First-principles data

CuCrBr<sub>4</sub> (P2/m), substitutional Se on the Br site (Se<sub>Br</sub>) (next to 1 Cr and 2 Cu), 1 in 16 by rVV10 -> a-axis length 5.999 Å, cell parameter along the b axis 3.706 Å, cell parameter along the c axis 6.716 Å, average bond length at the dopant site (3 nearest neighbors) 2.423 Å, ΔV/V (per-atom volumes) 0.015 %
δ-WN by GGA-PBE -> a-axis length 2.865 Å, cell parameter along the c axis 2.912 Å, crystallographic density D<sub>x</sub> 15.87 g/cm3, average distance from each atom to its closest neighbor 2.204 Å, shortest interatomic contact 2.204 Å; vs observed: a = 2.893, c = 2.826 Å (simple hexagonal, 298 K), density = 15940 kg/m³ (hexagonal)
rock salt TlCl by GGA-PBEsol -> a-axis length 6.319 Å, crystallographic density D<sub>x</sub> 6.315 g/cm3, average distance from each atom to its closest neighbor 3.159 Å, mean separation ⟨d⟩ between chlorine and its 6 closest neighbors 3.159 Å; vs observed: density = 6.37 g/cm³ (NaCl structure); TlCl (Fm-3m): a = 6.3 Å (film)
Cd2SSe (R3m), As substituting for S, under -3% of biaxial strain in the (0001) plane ({111} on the underlying cubic axes), 14.3% As by GGA-PBEsol -> a-axis length 4.086 Å, cell parameter along the c axis 21.42 Å, average bond length at the dopant site (4 nearest neighbors) 2.545 Å, ΔV/V (per-atom volumes) 0.806 %
GaAl4As3Sb2 (Cm), Si substituting for Sb (site 1 of 2), 1 in 6 by r²SCAN -> a-axis length 7.116 Å, cell parameter along the b axis 4.112 Å, cell parameter along the c axis 17.21 Å, average bond length at the dopant site (4 nearest neighbors) 2.416 Å, ΔV/V (per-atom volumes) -1.967 %
monoclinic Ag<sub>2</sub>Te by r²SCAN -> a-axis length 7.988 Å, cell parameter along the b axis 4.501 Å, cell parameter along the c axis 9.053 Å, interaxial angle β in the conventional cell 121.8 degrees; vs observed: a = 8.162, b = 4.467, c = 8.973 Å (monoclinic beta phase, P21/c setting, on the paper's own axes)
ε-Ag<sub>3</sub>Sn by GGA-PBEsol -> a-axis length 4.787 Å, cell parameter along the b axis 5.924 Å, cell parameter along the c axis 5.123 Å; vs observed: a = 4.78, b = 5.968, c = 5.184 Å (diffraction, on the paper's own axes)
ordered Ga<sub>1.5</sub>Al<sub>0.5</sub>O<sub>3</sub> (R3), substitutional Ge on the Al site (Ge<sub>Al</sub>), 1 in 4 by GGA-PBEsol -> a-axis length 4.986 Å, cell parameter along the c axis 13.42 Å, average bond length at the dopant site (6 nearest neighbors) 1.964 Å, ΔV/V (per-atom volumes) 2.162 %
MgAl<sub>7</sub> (R-3m), substitutional Au on the Mg site (Au<sub>Mg</sub>), 1 in 4 by GGA-PBEsol -> a-axis length 2.864 Å, cell parameter along the c axis 55.99 Å, average bond length at the dopant site (12 nearest neighbors) 2.898 Å, ΔV/V (per-atom volumes) -1.823 %
SnGe (P-3m1) by LDA -> a-axis length 3.863 Å, cell parameter along the c axis 7.074 Å
laitakarite (Bi<sub>4</sub>Se<sub>3</sub>), under +0.8% of biaxial strain in the (0001) plane by PBE+D3(BJ) -> a-axis length 4.310 Å, cell parameter along the c axis 39.09 Å; vs observed: unstrained Bi4Se3 (R-3m): a = 4.27, c = 40 Å (diffraction)
In3Ga2AlP6 (P3m1), Hg substituting for Ga (site 1 of 2), 1 in 6 by GGA-PBE -> a-axis length 4.067 Å, cell parameter along the c axis 19.94 Å, average bond length at the dopant site (4 nearest neighbors) 2.576 Å, ΔV/V (per-atom volumes) 0.960 %